Compound	Symmetry	Case	Theory	Remark	Cell volume per atom [Å^3/atom]	expt.
stannite ZnCu2SiTe4	-	(110) biaxial strain, ε = -3%	PET-OMat-S (machine-learned potential)	-	26.3	-
YTaN2O	Pmc21	at 5 GPa	PBEsol	-	12.5	-
ordered Ga0.8Al0.2Sb	Cm	-	PET-MAD-S 1.6 (machine-learned potential)	-	29.0	-
Co3Mo	P-6m2	-	r2SCAN	doubtful	12.1	Co3Mo (P63/mmc): volume 11.69 Å³/atom (diffraction)
LuLiCl4	I41/a	(100) biaxial strain, ε = +2.4%	PBEsol	-	21.7	-
Cu3PtMg4	P4/mmm	-	PBEsol	-	15.1	-
Al3Sc2In2N7	I4/mmm	-1.5% biaxial strain in the (001) plane	PET-OMAD-S (machine-learned potential)	-	10.3	-
AlPtCoTi	I-4m2	-	PBEsol	-	13.4	-